DFT results

| compound | space group | case | functional | volume [Å³ per atom] | measured |
|---|---|---|---|---|---|
| NiCo3Ge3Si | R3 | -2.4% biaxial strain in the (10-10) plane | HSE12s | 11.1 | - |
| C16H10O4S10 | P-1 | at 1 GPa | PET-MAD-S 1.6+D3(BJ) (machine-learned potential) | 12.2 | C16H10O4S10 (P-1) at ambient pressure: volume 13.41 Å³/atom (110 K, diffraction) |
| Mo3PtNi2 | Cmmm | - | DFT (PBEsol) | 13.5 | - |
| spinel NiIn2O4 | - | spins alternating (001) planes | r2SCAN meta-GGA | 12.7 | - |
| In3AlP4 | R-3m | -1.5% uniaxial strain along [0001] | PET-OMat-S (machine-learned potential) | 19.7 | - |
| MoFe2B4 | Immm | -1% biaxial strain in the (001) plane | r2SCAN meta-GGA | 8.2 | unstrained MoFe2B4 (Immm): volume 8.47 Å³/atom (diffraction) |
| HfZr2Pt4Ge4 | Immm | at 4 GPa | HSE06 hybrid DFT | 16.7 | - |
| LaAlSiO | P6_3mc | at 5 GPa | DFT (PBEsol) | 18.4 | - |
| TiCoSi | Pnma | +2% uniaxial strain along [100] | CHGNet 0.3.0 (machine-learned potential) | 13.2 | - |
| AgSc4AlSe8 | P-42m | - | MS2 | 28.7 | - |
| PtNi | Pmmn | -1% uniaxial strain along [001] | CHGNet 0.3.0 (machine-learned potential) | 13.3 | - |
| TaCo2Al5 | I4/mmm | at 6 GPa | r²SCAN+rVV10 | 13.0 | - |
| RuIn3 | P42/mnm | +0.75% biaxial strain in the (110) plane | HSE06 hybrid DFT | 22.5 | - |
| alpha-tungsten | - | -2.25% uniaxial strain along [111] | GFN1-xTB (tight binding) | 16.9 | unstrained W (Im-3m): volume 15.85 Å³/atom (diffraction) |
| Fe8Pd3Pt2Ni3 | Amm2 | - | SevenNet-0 (machine-learned potential) | 12.9 | - |
| CGe14Si | P3m1 | - | r2SCAN meta-GGA | 21.3 | - |